1. PtCd2Zn (P4/mmm), +2% uniaxial strain along [001]: DFT (PBEsol) unit-cell edge length a 3.452 angstrom, c-axis lattice parameter 5.773 angstrom, crystal density 11.72 g/cm3, average nearest-neighbor distance ⟨d<sub>NN</sub>⟩ 2.832 angstrom, shortest center-to-vertex distance in the Pt coordination polyhedron 2.828 angstrom, distance from Pt to its farthest first-shell neighbor 2.887 angstrom
2. CoNiW<sub>2</sub> (Pmmm), on the lattice of W2PtNi: r2SCAN meta-GGA DOS near E<sub>F</sub> (about ±0.2 eV) 0.811 states/eV per atom, mean magnitude of the group velocity on the Fermi surface 3.512 10⁵ m/s
3. CaH<sub>2</sub>NY (P-6m2), on the lattice of CaScNH2: PBE+D3(BJ) average nearest-neighbor distance ⟨d<sub>NN</sub>⟩ 2.198 angstrom, mean bond length between the Y site and its 3 nearest neighbours 2.008 angstrom
4. MgSe<sub>3</sub>Zn<sub>2</sub> (P3m1): SevenNet-l3i5 (machine-learned potential) compression modulus 50 GPa
5. Pb2SnTiO6 (P4mm): DFT (PBEsol) lowest Γ-point phonon frequency excluding acoustic modes (imaginary reported as negative) 28.66 cm⁻¹, orientationally averaged electronic relative permittivity ε<sub>r</sub>,∞ 6.416, static refractive index n(0) averaged over directions 2.533, signed birefringence (n<sub>ε</sub> − n<sub>ω</sub>) -0.085
6. ordered In<sub>0.5</sub>Al<sub>0.5</sub>Hf<sub>0.5</sub>Zr<sub>1.5</sub>N (P3m1): DFT (PBEsol) formation enthalpy -1.23 eV per atom
7. Hf<sub>3</sub>N<sub>8</sub>Si<sub>3</sub> (C2): GLLB-SC CBM effective mass 0.73 m₀
8. ordered Zr<sub>0.5</sub>Ti<sub>0.5</sub>NiSi<sub>2</sub> (Pm), +3% biaxial strain in the (010) plane: DFT-LDA distance from Ni to its farthest first-shell neighbor 2.652 angstrom, out-of-plane strain ε<sub>⊥</sub> for the (010) orientation -2.314 %
9. AuCu<sub>2</sub>Sn (P-6m2): SevenNet-l3i5 (machine-learned potential) lowest Γ-point phonon frequency excluding acoustic modes (imaginary reported as negative) 75.34 cm⁻¹
10. W: DFT (PBE) DOS near E<sub>F</sub> (about ±0.2 eV) 0.449 states/eV per atom, mean magnitude of the group velocity on the Fermi surface 7.851 10⁵ m/s, G<sub>H</sub> 148.8 GPa, VRH Young's modulus 383.9 GPa, elastic tensor component C<sub>11</sub> 514.7 GPa, elastic tensor component C<sub>12</sub> 199.6 GPa; vs experiment: shear modulus = 160.2 GPa (295 K, Voigt-Reuss-Hill average of ultrasonic elastic constants), Young's modulus = 407 GPa (bcc, 298 K), C11 = 533 GPa (bcc), C12 = 198 GPa (cubic, single crystal, 293 K)
11. As<sub>3</sub>BiSe<sub>2</sub>Te<sub>4</sub> (Imm2): DFT (PBEsol) atomic volume 26.1 Å³/atom
12. 2H-CSi: SCAN (remark: doubtful: it includes the strain energy of another functional's geometry) formation enthalpy -0.33 eV per atom; vs experiment: CSi (phase not stated): formation enthalpy = -15 kcal/mol (298 K)
13. ordered GaTe<sub>0.5</sub>Se<sub>0.5</sub> (P-6m2), at 3 GPa: PBE0@PBE computed lowest direct band-gap energy E<sub>dir</sub> 1.466 eV; vs experiment: GaTe0.5Se0.5 (alloy, monoclinic, C2/m): band gap = 1.8 eV (nanostructure, photoluminescence)
14. GeIrNiSi (Pmc2<sub>1</sub>): PET-OMAD-S (machine-learned potential) atomic volume 13.7 Å³/atom
15. ordered Sc<sub>2</sub>Hf<sub>0.5</sub>Zr<sub>0.5</sub>SiO<sub>7</sub> (Cm): DFT (PBEsol) computed lowest direct band-gap energy E<sub>dir</sub> 4.755 eV
16. rutile ZnF2 (P42/mnm): WC computed lowest direct band-gap energy E<sub>dir</sub> 3.411 eV; vs experiment: band gap = 7.0 eV
17. MgCu2-type SrAl2 (Fd-3m): DFT (PBEsol) atomic volume 23.0 Å³/atom
18. Fe<sub>2</sub>NiPt (P2/m), +0.75% biaxial strain in the (001) plane: DFT (PBE) atomic volume 12.9 Å³/atom
19. TaRhCo2 (P4/mmm), +1.5% biaxial strain in the (100) plane: DFT (PBEsol) DOS near E<sub>F</sub> (about ±0.2 eV) 0.883 states/eV per atom, mean magnitude of the group velocity on the Fermi surface 2.960 10⁵ m/s, elastic strain energy 6.889 meV atom⁻¹, mean in-plane stress σ<sub>∥</sub> (positive = tensile) 5.902 GPa
20. S<sub>4</sub>SnTi (P-4m2): DFT (PBE) atomic volume 20.9 Å³/atom
21. Ge<sub>2</sub>NiZr (Pmn2<sub>1</sub>), +1% biaxial strain in the (010) plane: MACE-MPA-0 (machine-learned potential) elastic strain energy 1.555 meV atom⁻¹, mean in-plane stress σ<sub>∥</sub> (positive = tensile) 1.506 GPa
22. ordered In<sub>0.5</sub>Ga<sub>0.5</sub>S<sub>0.25</sub>Se<sub>0.75</sub> (P3m1): PBE+D3(BJ) (remark: without LO-TO splitting) top zone-centre optical mode 303 cm⁻¹
23. Li<sub>3</sub>O<sub>4</sub>P (Pnma): DFT (PBE) unit-cell edge length a 10.56 angstrom, unit-cell edge length b 6.148 angstrom, c-axis lattice parameter 4.980 angstrom, crystal density 2.378 g/cm3, average nearest-neighbor distance ⟨d<sub>NN</sub>⟩ 1.702 angstrom; vs experiment: a = 10.461, b = 6.111, c = 4.921 Å (diffraction, on the paper's own axes), density = 2.45 g/cm³ (orthorhombic (S1_2))
24. La2Mn3Ag9 (C222): DFT (PBE) formation enthalpy -0.03 eV per atom
25. C<sub>2</sub>In<sub>2</sub>Sc<sub>3</sub>Sr<sub>3</sub> (P-4m2): r2SCAN meta-GGA DOS near E<sub>F</sub> (about ±0.2 eV) 0.853 states/eV per atom
26. Li3FeB3O7 (P-1): PBE+U maximum spin magnetic moment on a single atom 3.740 μ_B
27. ordered InGa<sub>0.5</sub>Al<sub>0.5</sub>Se<sub>3</sub> (R3): DFT (PBE) (remark: doubtful: the result may have an error that comes from the set-up or the analysis) average distance from the Se site to its first coordination shell 2.660 angstrom
28. Sc2InAl3N6 (Cm), -4.5% biaxial strain in the (001) plane: DFT (PBEsol) atomic volume 9.8 Å³/atom
29. BiPd (P6<sub>3</sub>/mmc): r2SCAN meta-GGA lowest Γ-point phonon frequency excluding acoustic modes (imaginary reported as negative) 88.00 cm⁻¹
30. beta-N<sub>4</sub>Si<sub>3</sub> (P6<sub>3</sub>/m), started as P63: mBJ computed lowest direct band-gap energy E<sub>dir</sub> 5.818 eV; vs experiment: N4Si3 (cubic spinel, Fd-3m): band gap = 4.8 eV (powder, soft X-ray absorption and emission spectroscopy)
31. β-O<sub>7</sub>Si<sub>2</sub>Y<sub>2</sub>, +1.6% biaxial strain in the (100) plane, other dimensions held: DFT (PBE) hole eff. mass (directional harmonic avg.) 2.886 m₀, elastic strain energy 5.552 meV atom⁻¹, mean in-plane stress σ<sub>∥</sub> (positive = tensile) 4.418 GPa
32. CaP<sub>2</sub>Zn<sub>2</sub> (P-3m1), +1.5% biaxial strain in the (10-10) plane: MACE-MPA-0+D3(BJ) (machine-learned potential) lowest Γ-point phonon frequency excluding acoustic modes (imaginary reported as negative) 92.00 cm⁻¹